With DFT-PBE, we obtain for Cd3SiO (Pm-3m, cubic) a ρ_calc of 6.470 g/cc, a mean distance to the closest neighbouring atom of 2.495 angstrom, a lattice parameter a of 4.608 angstrom and an avg. NN distance at the Cd site (2 neighbors) of 2.304 angstrom.
With DFT-PBE, we obtain for AgCu5Sn2 (Pm, monoclinic) (+2.4% [001] uniaxial strain) an electronic density of states near the Fermi level (within about 0.2 eV) of 0.248 states/eV per atom, an energy difference ΔE with respect to the unstrained lattice of 1.954 meV per atom and a uniaxial stress σ (positive in tension) of 1.696 GPa.
With r²SCAN+D4, we obtain for BaBiO2Cl (Cmcm, orthorhombic) (+2% (001) biaxial strain) a m_e* of 0.84 m_0.
Calculations on Mg3PAs (Pmm2, orthorhombic) (-1.5% (010) biaxial strain) with DFT-PBEsol (remark: without LO-TO splitting) yield a top zone-centre optical mode of 374 cm^-1.
Calculations on TaTiRe2 (P2/m, monoclinic) (-0.5% (001) biaxial strain) with DFT-r2SCAN yield an electronic density of states near the Fermi level (within about 0.2 eV) of 0.473 states/eV per atom.
Calculations on Ba2Pd7Hg3O14 (C2/m) (+2.4% uniaxial strain along [001]) with WC yield an electronic density of states near the Fermi level (within about 0.4 eV) of 0.196 states/eV per atom.
With AM05, we obtain for Ba3Mg2Hf3As10 (Amm2, orthorhombic) an electronic density of states near the Fermi level (within about 0.4 eV) of 0.332 states/eV per atom.
Calculations on Sr2TiNbO6 (P4/mmm) (-2% biaxial strain in the (001) plane) with DFT-PBE yield a mean atomic volume of 12 Å³/atom.
Experimentally, La (Im-3m) has a C44 of 10 GPa (bcc, bcc phase, stabilised by temperature). Calculations on bcc lanthanum with PBE+D3 (remark: doubtful: the cell is unstable against strain in DFT) yield an elastic constant C11 of -8.62 GPa, an elastic constant C12 of 42.76 GPa and an elastic constant C44 of 4.23 GPa.
When In0.5Ga0.5As (alloy, F-43m) is measured, the band gap is 0.72 eV (polycrystal, 300 K, direct, n = 5e16 to 2.5e18 cm-3, photoconductivity). With PBE0, we obtain for ordered In0.5Ga0.5As (P3m1, trigonal) (-0.8% (0001) biaxial strain) a calculated energy gap of 1.0 eV.
With DFT-PBEsol, we obtain for Pb2CGe (Pm, monoclinic) an average first-shell bond length around the Pb site of 2.962 angstrom.
With PET-OMat-S+D3(BJ) (machine-learned potential), we obtain for GaVC2 (P6_3mc, hexagonal) (remark: without LO-TO splitting) a top zone-centre optical mode of 855 cm^-1.
With DFT-PBE, we obtain for BaGa2Al2 (C2/m, monoclinic) a mean atomic volume of 24 Å³/atom.
With DFT-PBE, we obtain for In4GaP4As (Imm2) (remark: doubtful: the gap is so narrow that the bands may be inverted) a m_e* of 0.03 m_0.
Calculations on ZrWO5 (I4mm, tetragonal) (pressurized to 3 GPa) with DFT-PBEsol yield a mean atomic volume of 19 Å³/atom.
With PET-OMat-S (machine-learned potential), we obtain for Ti3Al3C5 (P6_3/mmc, hexagonal) (+2% (0001) biaxial strain) an energy difference ΔE with respect to the unstrained lattice of 12.37 meV per atom and an average in-plane normal stress (+ tensile, − compressive) of 9.013 GPa.
Calculations on ZrGeSi (F222, orthorhombic) with DFT-r2SCAN yield a ΔH_f of -0.5 eV atom⁻¹.
When ScBiO3 (C2) is measured, the volume is 13.73 Å³/atom (diffraction). With SevenNet-l3i5 (machine-learned potential), we obtain for ScBiO3 (Cm, monoclinic) a mean atomic volume of 14 Å³/atom.
With DFT-PBE, we obtain for ordered CdSe0.4Te0.6 (R3m, rhombohedral) (strained +3.38% in shear between [1-100] and [11-20]) an energy difference ΔE with respect to the unstrained lattice of 1.903 meV per atom and a shear stress of 0.534 GPa.
Calculations on a sheet of W3MoS7Te with DFT-r2SCAN (remark: doubtful) yield a directional harmonic mean hole mass ⟨1/m_h*⟩⁻¹ of 2.708 m_0.
Measurements on I (Cmce) find a volume of 42.63 Å³/atom (diffraction). With PBEsol+D3, we obtain for I (Fmmm) a mean atomic volume of 39 Å³/atom.
With AM05, we obtain for TaSbO5 (P2/m) (+1.6% biaxial strain in the (001) plane) an average in-plane normal stress (+ tensile, − compressive) of 4.355 GPa.
Calculations on T′-La2CuO4 (I4/mmm) (+1.5% uniaxial strain along [100], other dimensions held) with DFT-PBEsol yield an energy difference ΔE with respect to the unstrained lattice of 2.061 meV per atom and a uniaxial stress σ (positive in tension) of 3.441 GPa.
As measured, unstrained CaAg (Cmcm) has a volume of 27.22 Å³/atom (diffraction). With DFT-r2SCAN, we obtain for CaAg (Cmcm, orthorhombic) (+1% (001) biaxial strain) a mean atomic volume of 27 Å³/atom.
With DFT-PBE, we obtain for tetragonal zirconium dioxide (constrained to the SnO2 lattice) (remark: doubtful) a directional harmonic mean hole mass ⟨1/m_h*⟩⁻¹ of 1.348 m_0.
Experiment gives unstrained Ge (Fd-3m) a volume of 22.64 Å³/atom (298 K, diffraction). Calculations on 4H-germanium (+0.75% (10-10) biaxial strain) with DFT-PBEsol yield a mean atomic volume of 23 Å³/atom.
With PET-OMAD-S+D3(BJ) (machine-learned potential), we obtain for CaMgNH (I4_1md, tetragonal) a G_VRH of 56.53 GPa, an E_Hill of 133.7 GPa, an elastic constant C11 of 195.3 GPa, an elastic constant C12 of 43.58 GPa, an elastic constant C13 of 30.17 GPa and an elastic constant C33 of 85.39 GPa.
With DFT-PBEsol, we obtain for VTaO4 (Cmmm, orthorhombic) (pressurized to 15 GPa) an electronic density of states near the Fermi level (within about 0.2 eV) of 0.549 states/eV per atom and a spin polarization P close to the Fermi level of 85.98 %.
With PET-OMat-S (machine-learned potential), we obtain for FePO3 (R3m, rhombohedral) (-1% (0001) biaxial strain) a mean atomic volume of 13 Å³/atom.
With rev-vdW-DF2, we obtain for TiPtS2Se2 (P-3m1, trigonal) a lattice parameter a of 3.584 angstrom, a length of lattice vector c of 10.96 angstrom, a ρ_calc of 6.336 g/cc, a mean distance to the closest neighbouring atom of 2.486 angstrom, a minimum first-shell coordination distance d_min of S of 2.472 angstrom and a longest S bond length in the first coordination shell of 2.472 angstrom.
Calculations on γ-Nb4N3 (I4/mmm) (+1% biaxial strain in the (001) plane) with MACE-MPA-0 (machine-learned potential) yield a mean atomic volume of 12 Å³/atom.
Calculations on RbCdGeAs2 (P-1, triclinic) (-1.2% [100] uniaxial strain) with HSE06@PBE yield a calculated min. direct gap of 1.322 eV.